CrTiO3(OH) (#26) by r²SCAN+U, with HSE06's ε∞ => highest vibration at Γ, with the longitudinal shift 3681 cm⁻¹
ZnBeTe2 (#122) by HSE06 hybrid DFT => calculated least direct gap 2.86 eV, calculated band gap with spin-orbit coupling 2.49 eV
AgAlTeS (#9) by Boltzmann equation in r²SCAN => share of the lattice thermal conductivity that is tunnelling between modes at 300 K by the Boltzmann equation in r2SCAN 7.26 %, ratio of the best direction's lattice thermal conductivity to the worst's at 300 K by the Boltzmann equation in r2SCAN 1.42, lattice thermal conductivity in its worst direction at 300 K by the Boltzmann equation in r2SCAN 0.97 W/(m K), mean width of the phonons, as a share of their frequency, at 300 K by the Boltzmann equation in r2SCAN 3.67 %, mean lattice thermal conductivity in r2SCAN at 300 K 1.15 W/(m K)
calcite-type scandium orthoborate (#167) by r2SCAN meta-GGA => lattice thermal conductivity in its best direction at 300 K by the Boltzmann equation in r2SCAN 18.34 W/(m K)
marcasite-type ruthenium ditelluride (#58) by r2SCAN meta-GGA => formation energy -0.40 eV per atom [measured: RuTe2 (Pa-3): formation enthalpy = -121.1 kJ/mol (powder, 298.15 K, Knudsen effusion mass spectrometry at 860-1030 K)]
B1 aluminium nitride by HSE06 hybrid DFT => calculated least direct gap 7.26 eV [measured: AlN (F-43m): smallest direct gap = 5.93 eV (film, spectroscopic ellipsometry)]
(130) Pd5Te6 surface (#12) by r2SCAN meta-GGA (remark: perhaps lowered by a distortion) => surface energy 0.33 J/m²
Rb2Cu2SnTe4 (#72) by r2SCAN meta-GGA => net magnetic moment 0.00 μB per atom